Calculated properties

monoclinic Ga2O3, -4.5% biaxial strain in the (001) plane
functional: DFT-r2SCAN
mean lattice thermal conductivity at 300 K: 20.47 W/(m K)
mean lattice thermal conductivity at 300 K with a single isotope of each element: 20.74 W/(m K)
lab value: unstrained Ga2O3 (β, C2/m): thermal conductivity = 21 W/(m K)

Al2GaP2Sb (I-4m2, no. 119), +3% biaxial strain in the (001) plane
functional: PET-OMat-S (machine-learned potential)
mean lattice thermal conductivity at 300 K: 22.05 W/(m K)
lattice thermal conductivity across the c axis at 300 K: 26.68 W/(m K)
mean lattice thermal conductivity at 300 K with a single isotope of each element: 22.59 W/(m K)

AlGaN2 (P4/nmm, no. 129)
functional: PET-MAD-S 1.6 (machine-learned potential)
mean lattice thermal conductivity at 300 K: 15.06 W/(m K)
lattice thermal conductivity across the c axis at 300 K: 15.44 W/(m K)
lattice thermal conductivity along the c axis at 300 K: 14.32 W/(m K)
mean lattice thermal conductivity at 300 K with a single isotope of each element: 15.14 W/(m K)

stannite-type SnZnCu2S4
functional: PET-OMat-S (machine-learned potential)
mean lattice thermal conductivity at 300 K: 8.601 W/(m K)
lattice thermal conductivity across the c axis at 300 K: 9.083 W/(m K)
lattice thermal conductivity along the c axis at 300 K: 7.636 W/(m K)
mean lattice thermal conductivity at 300 K with a single isotope of each element: 8.702 W/(m K)
lab value: thermal conductivity = 3 W/(m K) (300 K, measured total conductivity of a poor electrical conductor)